At the DFT-PBE level, Al_i (q = 0) in CuAu-ordered Ga0.5Al0.5As (32-atom host supercell) shows a calculated largest spacing between adjacent energy levels near the Fermi level of 0.843 eV and a calculated energy gap between occupied and unoccupied states of 0.000 eV.
According to optB86b-vdW, a (11-20)-cut slab of NbB2 (slab thickness of about 9 Å) has a WF of 4.9 eV.
At the DFT (LDA) level, v_Ti (q = 0) (next to 5 N and 1 O) in Ti2HfN2O [I4mm] (30-atom host supercell) shows an average outward displacement of the defect's nearest neighbors of 0.061 Å and a maximum atomic displacement in the host lattice of 0.143 Å.
According to PBE0@PBE, NaLi2N3C3O3 [Cm] has a calculated E_gap of 6.8 eV.
According to DFT-PBEsol, YSc4N5 [Immm] has a lattice parameter a of 3.215 Å, a cell length b of 4.569 Å, a cell length c of 16.11 Å, a density of 4.754 g/cm3, a mean distance to the closest neighbouring atom of 2.238 Å and an average distance between Sc and its 6 nearest neighbours of 2.266 Å.
According to DFT (r2SCAN), a neutral W interstitial in WMoSe2Te2 [P-6m2] (24-atom cell) has a calculated energy gap between occupied and unoccupied states of 0.000 eV.
According to HSE06@PBE, a (001)-oriented surface of SnS2 [Fd-3m] (5.3 Å slab) has an ionization energy of 6.7 eV. When SnS2 (2H polytype, hexagonal layered, P-3m1) is measured, the ionisation energy is 6.44 eV (single crystal, (001) face, 300 K, XPS valence band and secondary electron cut-off).
According to DFT-PBEsol, CuAl2 [Pmmm] has a D(E) averaged from about 0.2 eV below to about 0.2 eV above E_F of 0.302 states/eV per atom.
At the DFT (r2SCAN) level, a (10-10)-oriented surface of HfTi2CN2 [P-3m1] (8.0 Å slab) shows a D(E) averaged from about 0.2 eV below to about 0.2 eV above E_F of 0.376 states/eV per atom.
According to AM05, Bi substituting for Zn in BeZnO2 [I-42d] (1 in 8) has a substitution energy of 4.8 eV.
According to DFT-PBEsol, a (100)-oriented surface of Al3CuLa [I4mm] (10.6 Å slab) has a D(E) averaged from about 0.2 eV below to about 0.2 eV above E_F of 0.512 states/eV per atom.
According to DFT (r2SCAN), a (11-20)-oriented surface of ordered Cd0.5Mg0.5Te [P3m1] (4.6 Å slab) has an ionization energy of 6.1 eV.
According to DFT (r2SCAN), a (010)-oriented surface of monoclinic Ag2Te (4.4 Å slab) (remark: doubtful: it includes the strain energy of another functional's geometry) has a γ_surf of 0.3 J/m^2.
At the SevenNet-0+D3(BJ) (machine-learned potential) level, Li2TaNbO6 [R3] shows a formation energy from the elements of -2.7 eV/atom.
According to DFT-PBE, the (010) surface of Ge2STe [Cm] (12.1 Å film) has an electron affinity of 4.0 eV.
According to DFT (r2SCAN), a (110)-oriented surface of NiFe2Ru [P4/mmm] (6.3 Å slab) has a D(E) averaged from about 0.2 eV below to about 0.2 eV above E_F of 0.920 states/eV per atom, a degree of spin polarisation around E_F of -10.11 % and a maximum site-projected spin moment of 3.223 μ_B.